DFT results

With LDA, we obtain for Sb2Se2Te (space group #160) a calculated E_gap of 0.4 eV. Measurements on Sn3PO4F3 (R3) find an optical gap of 4.31 eV (at room temperature, by diffuse reflectance, on a powder). Calculations on Sn3PO4F3 (space group #1) (same cell size and shape as Ge3PO4F3) with r²SCAN yield a calculated E_gap of 4.0 eV. With vdW-DF2, we obtain for AgAu5In (space group #8) a calculated E_gap of 0.0 eV. Calculations on In3AlP2As2 (space group #8) with evGW0@r2SCAN yield a calculated E_gap of 1.4 eV. Calculations on ZrRuBr6 (space group P31m) with vdW-DF2 yield a calculated E_gap of 1.2 eV. With AM05, we obtain for Mo3Sn (space group P4/mmm) a calculated E_gap of 0.0 eV. Calculations on lutetium orthotantalate (space group #88) (same cell size and shape as LuVO4) with HSE yield a calculated E_gap of 6.1 eV. Measurements on unstrained SnS2 (CdI2 type, berndtite, P-3m1) find a band gap of 2.2 eV. Calculations on SnS2 (space group R-3m) (+4.5% uniaxial strain along [1-100], other dimensions held) with optB88-vdW yield a calculated E_gap of 1.1 eV. Calculations on TiPt5P (space group #123) (same cell size and shape as ScPt5P) with PBEsol+DMFT yield a calculated E_gap of 0.0 eV. With PBE0+SOC, we obtain for Mg2Hg2ZnS5 (space group #8) a calculated E_gap of 2.8 eV. Calculations on Ba2SrPbSe4 (space group P2/m) (+2.25% biaxial strain in the (001) plane) with WC yield a calculated E_gap of 2.1 eV. With HSE, we obtain for NiAu2Zn (space group #99) a calculated E_gap of 0.0 eV. With r2SCANh, we obtain for AgAuS (space group #11) ((100) biaxial strain, ε = +1%) a calculated E_gap of 0.9 eV. With r²SCAN, we obtain for Mg8Ni3Rh (space group #12) a calculated E_gap of 0.0 eV. With HISS, we obtain for Y2GaTe (space group #166) a calculated E_gap of 0.0 eV. Calculations on RuAl3 (space group Pm-3n) with LDA yield a calculated E_gap of 0.0 eV. With OFR2, we obtain for MgLaCuP2 (space group #156) ((11-20) biaxial strain, ε = -2.4%) a calculated E_gap of 0.6 eV. With evGW0@r2SCAN, we obtain for NbVFe2Sb2 (space group #115) a calculated E_gap of 0.4 eV. Calculations on Rb2LaBiTe4 (space group P2/m) (on the lattice of Cs2LaBiTe4) with WC yield a calculated E_gap of 1.4 eV. With HSE, we obtain for In3Al2P2As3 (space group #160) a calculated E_gap of 1.4 eV. Calculations on RbHS (space group Cmcm) (at 6 GPa) with M06-SX yield a calculated E_gap of 4.1 eV. Calculations on AlNiCu2 (space group #25) (same cell size and shape as IrNiCu2) with LDA yield a calculated E_gap of 0.0 eV. With DD-r2SCANH, we obtain for Al2SSe2 (space group Cc) (-1% biaxial strain in the (010) plane) a calculated E_gap of 4.5 eV. Calculations on Cu3C (space group #182) with r²SCAN yield a calculated E_gap of 0.0 eV. Calculations on KLuRuH6 (space group #216) with HSE yield a calculated E_gap of 3.8 eV. When Y2C (R-3m) is measured, the band gap is 0 eV (metallic, no gap). Calculations on anti-CdCl2-type yttrium hypocarbide with LDA yield a calculated E_gap of 0.0 eV. With HSE, we obtain for MgCdZn2O4 (space group #119) (+3% equibiaxial strain in (001), other strain components zero) a calculated E_gap of 1.8 eV. Calculations on AuNO2F6 (space group #10) with TASK yield a calculated E_gap of 2.6 eV. With rSCAN, we obtain for HfMoSe3Te (space group P3m1) a calculated E_gap of 0.0 eV. Experiment gives CdGeAs2 (I-42d) a band gap of 0.57 eV. Calculations on chalcopyrite cadmium germanium diarsenide with HISS yield a calculated E_gap of 0.8 eV. With HSE12s+SOC, we obtain for BeZnCd4Se6 (space group Cm) (on the lattice of BeZnCd4S6) a calculated E_gap of 2.5 eV. Calculations on AuCrS2 (space group #166) with r²SCAN yield a calculated E_gap of 1.2 eV.